First-principles data

At the r2SCAN+D3(BJ)-ATM level, Ba3TiSn2O9 (P-3m1) shows a direction-averaged optical dielectric constant of 4.664, an isotropically averaged refractive index n(λ → ∞) of 2.159 and a n$_{e}$ − n$_{o}$ of -0.009.

According to mBJ, orthorhombic B$_{3}$PAsSb (Imm2) has a harmonic mean of the directional hole effective masses of 0.266 m0.

According to DD-r2SCANH, monoclinic Mg$_{2}$CdZnSe$_{4}$ (Cm) (under biaxial strain of +0.8% in the (001) plane) has a theoretical band gap of 3.2 eV.

At the GLLB-SC level, orthorhombic TeO$_{2}$ (Fdd2) shows a theoretical min. direct gap of 6.088 eV. In the lab, TeO2 (alpha-TeO2 (paratellurite), P41212) shows a smallest direct gap of 3.79 eV (powder, diffuse reflectance spectroscopy).

At the r2SCAN meta-GGA level, Mg3GaC (Pm-3m) shows a ΔH$_{f}$ of 0.1 eV atom⁻¹.

According to HSE03, tetragonal Rh$_{4}$Ni (I4/m) (external pressure of 10 GPa) has a DOS within ~0.2 eV of E$_{F}$ of 1.059 states/eV per atom.

At the HSE06 hybrid DFT level, trigonal RbSrRhF$_{6}$ (P312) (remark: doubtful) shows an average electron effective mass of 4.88 m0.

At the r2SCAN meta-GGA level, rhombohedral NaZr$_{2}$BiTe$_{2}$ (R-3m) (external pressure of 1.5 GPa) shows a theoretical band gap of 0.0 eV.

According to r2SCAN meta-GGA, Ta2CrIr (P4/mmm) (remark: without LO-TO splitting) has a highest Γ-point phonon frequency of 283 cm^-1.

At the WC level, tetragonal Rb$_{2}$SCl$_{4}$I$_{2}$ (I4/mmm) shows a harmonic mean of the directional hole effective masses of 0.240 m0.

According to HSE06 hybrid DFT, tetragonal Ti$_{3}$MoWAl (I4/mmm) has a bulk elastic modulus of 162 GPa.

At the MACE-MPA-0 (machine-learned potential) level, Ba2AgCuSb2 (P-6m2, no. 187) (same cell size and shape as Ba2AgCuAs2) shows a lowest optical-branch frequency at the BZ center (negative for an imaginary mode) of 57.22 cm^-1.

At the DFT (PBEsol) level, trigonal Cd$_{3}$Zn$_{3}$S$_{2}$Te$_{4}$ (P3m1) (strained +2.25% in shear between [1-100] and [0001]) shows a lowest optical-branch frequency at the BZ center (negative for an imaginary mode) of 19.91 cm^-1.

At the r2SCAN meta-GGA level, CdO (Fm-3m) (-2.4% uniaxial strain along [001], other dimensions held) shows an E$_{strain}$ of 5.687 meV atom⁻¹ and a uniaxial stress (tension positive) of -6.124 GPa.

According to HSE12s, Ba3Ca2Bi2O2 (P-4m2) (remark: without LO-TO splitting) has a highest Γ-point phonon frequency of 379 cm^-1.

At the HSE03 level, Mg6AgSn (P4/mmm) (on the lattice of Mg6InSn) shows a theoretical band gap of 0.0 eV.

According to MACE-MPA-0 (machine-learned potential), SrZn2GaSi (I4mm) (+2.4% uniaxial strain along [100]) has an E$_{strain}$ of 2.980 meV atom⁻¹ and a uniaxial stress (tension positive) of 1.945 GPa.

At the rMGGAC level, tetragonal Ba$_{2}$AuInO$_{4}$ (P4/mmm) (remark: doubtful) shows a harmonic mean of the directional hole effective masses of 0.863 m0.

According to DFT (PBEsol), tetragonal TaAgNiCu (I-4m2) (lattice parameters set to TaRhNiCu values) has a DOS within ~0.2 eV of E$_{F}$ of 1.014 states/eV per atom, a ⟨v$_{F}$⟩ of 1.856 10⁵ m/s, a highest spin moment of any atom of 0.000 μB, a direction-averaged Drude plasma frequency of 3.129 eV, an in-plane Drude plasma frequency of 3.245 eV and a Drude plasma energy ħω_p along the c axis of 2.883 eV.

According to r2SCAN meta-GGA, R-Nb$_{2}$O$_{5}$ (strained +3.6% in shear between [010] and [001]) has a largest O–ligand distance in the first coordination shell of 2.198 Å.

At the r2SCAN meta-GGA level, rhombohedral CsSbCl$_{6}$ (R-3) shows a lowest optical-branch frequency at the BZ center (negative for an imaginary mode) of 39.95 cm^-1.

According to DFT (PBEsol), Mg3Cd3HfO8 (C2/m) has an average volume per atom of 12 Å³/atom.

At the r2SCAN meta-GGA level, monoclinic CdHgZn$_{2}$Te$_{2}$Se$_{2}$ (P2) shows a ΔH$_{f}$ of -0.5 eV atom⁻¹.

According to HSE06 hybrid DFT, cubic NbCo$_{2}$Zn (Fm-3m) (remark: doubtful) has an average volume per atom of 14 Å³/atom.

At the PET-OMat-S+D3(BJ) (machine-learned potential) level, Na2AgCl3 (Immm) (-1% biaxial strain in the (001) plane) shows a lowest optical-branch frequency at the BZ center (negative for an imaginary mode) of 59.90 cm^-1.

According to PET-OMat-S (machine-learned potential), cubic TaRhRuCu (F-43m) has an average volume per atom of 15 Å³/atom.

At the HSE06 hybrid DFT level, monoclinic Zn$_{5}$S$_{3}$Te$_{2}$ (C2) (+3% strain applied along the [010] axis) shows an a-axis lattice constant of 12.61 Å, a b-axis lattice constant of 5.881 Å, a unit-cell parameter c of 8.932 Å, a mass per unit volume of 4.806 g cm⁻³, an avg. NN distance r$_{NN}$ of 2.423 Å and a shortest center-to-vertex distance in the Zn coordination polyhedron of 2.368 Å.

According to r2SCAN meta-GGA, LaRhGe3 (I4mm) has an average volume per atom of 20 Å³/atom.

At the HSE06 hybrid DFT level, NiRhAl2 (R3m) shows a lowest optical-branch frequency at the BZ center (negative for an imaginary mode) of 84.54 cm^-1.

According to PET-OMat-S (machine-learned potential), hexagonal Nd$_{2}$Ni$_{2}$GeSi (P-6m2) (remark: without LO-TO splitting) has a highest Γ-point phonon frequency of 314 cm^-1.

According to DFT (PBEsol), IrPt2Ag (Pmmm) (remark: without LO-TO splitting) has a highest Γ-point phonon frequency of 195 cm^-1.

At the DFT-LDA level, VPdSb (F-43m) (at 2.5 GPa) shows an average volume per atom of 18 Å³/atom.